| Crystal | Symmetry | System | Functional | Atomic volume [A^3/atom] | expt. |
|---|---|---|---|---|---|
| trigonal Ta2B3Se | P-3m1, no. 164 | - | DFT-PBE | 13.0 | - |
| orthorhombic Ni2Lu7Te2 | Imm2, no. 44 | - | r2SCAN+rVV10 | 24.0 | volume = 24.54 Å³/atom (diffraction) |
| monoclinic TlC2O2 | C2/m, no. 12 | - | DFT-r2SCAN | 16.6 | - |
| Si2P3 | Imm2 | - | DFT-r2SCAN | 20.0 | - |
| cubic AlAuTa6 | Pm-3, no. 200 | - | DFT-r2SCAN | 17.5 | - |
| rhombohedral MnMgBr6 | R-3, no. 148 | - | r2SCAN+rVV10 | 25.5 | - |
| trigonal Ga4Mg3S9 | P-3m1, no. 164 | - | r2SCAN+rVV10 | 20.2 | - |
| orthorhombic Ga2Tm3Ge3 | Cmcm, no. 63 | - | DFT-r2SCAN | 19.9 | - |
| monoclinic AuCuCl4 | C2/c, no. 15 | - | optB86b-vdW | 24.2 | - |
| tetragonal RbBr2 | I4/mmm, no. 139 | - | r2SCAN+rVV10 | 38.1 | - |
| orthorhombic ordered CsSb0.25P0.75 | Pmmm, no. 47 | - | r2SCAN+rVV10 | 43.1 | - |
| orthorhombic PtRhW | Pnma, no. 62 | - | DFT-r2SCAN | 14.7 | - |
| rhombohedral TlNaS2 | R-3m, no. 166 | - | DFT-r2SCAN | 22.2 | - |
| Pd5HgIn4 | R-3m | - | DFT-PBEsol | 17.1 | - |
| ZrIBr | P21/m | - | r2SCAN+rVV10 | 29.1 | - |
| rhombohedral Zn4La3CaTe2 | R-3m, no. 166 | - | DFT-r2SCAN | 27.5 | - |
| trigonal KNa3S2O8 | P-3, no. 147 | - | DFT-r2SCAN | 12.9 | - |
| trigonal Zn3P2F2 | P-3m1, no. 164 | - | DFT-r2SCAN | 16.2 | - |
| monoclinic SiO2H2F2 | P21/c, no. 14 | - | r2SCAN+rVV10 | 7.6 | - |
| tetragonal CaP2O6 | I41cd, no. 110 | no spin | DFT-r2SCAN | 14.4 | CaP2O6 (Cc): volume = 13.07 Å³/atom (296 K, diffraction) |
| cubic AgLaH3 | Pm-3m, no. 221 | - | DFT-r2SCAN | 12.2 | - |
| rhombohedral CuSe2 | R-3m, no. 166 | - | DFT-r2SCAN | 20.7 | CuSe2 (Pnnm): volume = 19.43 Å³/atom (diffraction) |
| hexagonal PbICl | P-62m, no. 189 | - | r2SCAN+rVV10 | 29.6 | - |
| Cu3S8 | R-3 | - | DFT-PBEsol | 16.5 | - |